We ran DFT-PBEsol on the (100) surface plane of ThCr2Si2-type Ba-122 (5.9 Å thick) (remark: doubtful) and found that its work function is 3.3 eV. When BaFe2As2 (122-type iron arsenide, I4/mmm) is measured, the work function is 1.8 eV ((001) face, photoemission spectroscopy).
We ran WC on the (010) surface plane of AlBP2 [Cm] (8.3 Å thick) and found that its work function is 5.0 eV.